DFT results

Within DFT-PBE, the CrB-type TaB (010) surface is found to have a workfunction of 4.21 eV. In the lab, TaB (Cmcm) shows a work function of 2.9 eV.

Tl5OBr3 in I4/mcm, no. 140 was studied in r2SCAN+rVV10, where its ρ equals 7.56 g cm⁻³, its energy relative to the most stable decomposition products equals 75 meV/atom and its atomisation energy per atom equals 2.91 eV atom⁻¹.

Ti2GaN in P63/mmc was studied in DFT-r2SCAN, where its net spin moment equals 0.00 μ_B/atom.

Within DFT-r2SCAN, Th3P4-type Ti3N4 in I-43d, no. 220 is found to have a ρ of 5.18 g cm⁻³ and an atomisation energy per atom of 6.22 eV atom⁻¹.

UAl2 in Fd-3m, no. 227 was studied in the Hubbard-I limit (on PBEsol, with multiplets scaled as the lanthanides' are), where its valence of the f ion in the Hubbard-I limit equals 4 and its energy to transfer an electron from the valence band to the f shell (Hubbard-I) equals 0.5 eV.

PtGa in P63/mmc, no. 194 was studied in DFT-r2SCAN, where its ΔE_f equals -0.71 eV atom⁻¹. Experimentally, PtGa (P213) has a formation enthalpy of -114.6 kJ/mol (298 K, direct synthesis calorimetry).

Within DFT-r2SCAN, SmCuGa3 in I4mm, no. 107 is found to have a ρ of 7.80 g cm⁻³, an energy relative to the most stable decomposition products of -32 meV/atom and a DOS at E_F of 0.28 per eV per atom.

hexagonal GaTe in P63/mmc was studied in r2SCAN+rVV10, where its ρ equals 5.38 g cm⁻³, its energy relative to the most stable decomposition products equals -83 meV/atom and its atomisation energy per atom equals 3.18 eV atom⁻¹. As measured, GaTe (monoclinic, C2/m) has a density of 5.44 g/cm³.

CaOs2B2 in Fddd was studied in DFT-r2SCAN, where its net spin moment equals 0.00 μ_B/atom.

the GaP(110) surface with an overlayer of platinum was studied in PBEsol line-up and work functions (HSE06 valence edge cancels), where its pinning factor S equals 0.088.

Within DFT-r2SCAN, Ca2Pt2Cd in Immm is found to have a ΔE_f of -0.90 eV atom⁻¹.

Within r2SCAN+rVV10, YAgTe2 in P-421m is found to have a lowest formation energy of an A_B + B_A antisite defect pair of 1.01 eV.

Within DFT-r2SCAN, the CuAl2-type Zr2Ni (100) surface (no spin) is found to have a surface energy per unit area of 2.00 J m-2.

the Li2Ba2Ge3 (110) surface in Cmcm, no. 63 was studied in DFT-PBE, where its surface energy per unit area equals 0.62 J m-2.

Within r2SCAN+rVV10, the Hf2RhAl3 (02-21) surface in R-3m, no. 166 is found to have a surface energy per unit area of 2.15 J m-2.

Within r2SCAN+D4, Cu3TaTe4 in P-43m, no. 215 is found to have a cell volume per atom of 25.9 Å^3/atom.

V3B5As in P-3m1, no. 164 was studied in DFT-r2SCAN (remark: the magnetic order is undecided), where its net spin moment equals 0.04 μ_B/atom.

Si: the Si(001) surface with 6 O added, structure 95e57f was studied in PBEsol, where its ΔE vs. initial structure equals -6.65 eV.

Within HSE06, with the vacuum from r2SCAN+rVV10, the CdAl2PoTe3 (001) surface in Cm, no. 8 is found to have an IP_HSE06 of 5.06 eV and an electron affinity χ of the lowest-energy surface calculated with HSE06 of 3.17 eV.

Within vdW-DF3-opt2, monoclinic Pb3(PO4)2 in C2/c is found to have a cell volume per atom of 13.9 Å^3/atom. In experiments on Pb3(PO4)2 (C2/c), the volume is 15.05 Å³/atom (diffraction).

HfCoGa5 in P4/mmm, no. 123 was studied in DFT-r2SCAN, where its ΔE_f equals -0.34 eV atom⁻¹.

NpO3 in I4/mcm, no. 140 was studied in DFT-r2SCAN, where its ΔE_f equals -2.97 eV atom⁻¹.

Within DFT-r2SCAN, Cs6Zn2O5 in Cm, no. 8 is found to have a net spin moment of 0.00 μ_B/atom.

Within the study of doping limits (r2SCAN, against HSE06's band edges), GaRuCl5 in C2/c, no. 15 is found to have a p-type Fermi level limit above E_v of -0.27 eV, an n-type doping limit below the conduction band minimum of 1.85 eV and a max(n-type doping limit below CBM, p-type doping limit above VBM) of 1.85 eV.